Computed values

Q: What does PBEsol give for a free-standing 2D crystal of ScSbSeTe2 (biaxial strain ε∥ = +1%)?
A: The electron effective mass m* is 0.24 m0.

Task: estimate the PBE result for NbKH3 (Pm-3m, cubic) ((111) in-plane biaxial strain of +2%).
Answer: average volume per atom 13.0 A^3/atom

Task: estimate the PBE+D3(BJ) result for ordered InSe0.75S0.25 (Cm, monoclinic).
Answer: electron effective mass m* 0.08 m0

Task: estimate the PBE result for Cu2CeGe2 (I4/mmm, tetragonal) ((001) in-plane biaxial strain of +0.75%).
Answer: net spin moment 0.12 μ_B/atom

Task: estimate the PBEsol result for ordered Sc0.5In0.5N (R-3m, rhombohedral).
Answer: calculated smallest valence-to-conduction band gap at the same k-point 1.339 eV

Task: estimate the r²SCAN result for ordered K1.5Li1.5Bi (P-6m2, hexagonal).
Answer: ΔEf -0.40 eV atom⁻¹

Task: estimate the PBE0@PBE result for ordered Al0.75In0.25N (Pm-3m, cubic) (-3% uniaxial deformation along [110]).
Answer: calculated bandgap energy 3.90 eV

Q: What does MACE-MPA-0 (machine-learned potential) give for Al2Ga4PAs5 (P3m1, trigonal)?
A: The lowest zone-centre optic mode frequency (negative when imaginary) is 38.45 cm⁻¹.

Task: estimate the PBE result for NbCrC2 (P-6m2, hexagonal).
Answer: average volume per atom 10.0 A^3/atom

Q: What does PBE+D3(BJ) give for Sr3PBi (P-6m2, hexagonal)?
A: The ΔEf is -0.74 eV atom⁻¹.

Q: What does PET-OMAD-S (machine-learned potential) give for ordered Cd0.5Zn0.5S (P-4m2, tetragonal) (at 4.5 GPa)?
A: The average volume per atom is 20.6 A^3/atom.

Q: What does PBE give for TaWN2 (P3m1)?
A: The DOS within ~0.2 eV of EF is 0.624 states/eV per atom.

Task: estimate the HSE06 result for a free-standing 2D crystal of HfSeTe (biaxial strain ε∥ = +2.4%).
Answer: conduction band minimum below the vacuum level 4.77 eV

Q: What does PBE give for Sn2LaPbO6 (R32, rhombohedral)?
A: The DOS within ~0.2 eV of EF is 0.137 states/eV per atom.

Task: estimate the PET-OMat-S (machine-learned potential) result for MoHfN2 (P-6m2, hexagonal).
Answer: bulk elastic modulus 250 GPa

As measured, RbI (Fm-3m) has a highest zone-centre phonon of 76 cm⁻¹ (film, far-infrared transmission).
Task: estimate the PBE result for CsCl-type RbI (Pm-3m) (-1% biaxial strain in the (001) plane) (remark: without LO-TO splitting).
Answer: highest phonon wavenumber at q = 0 (without LO–TO splitting) 53 cm⁻¹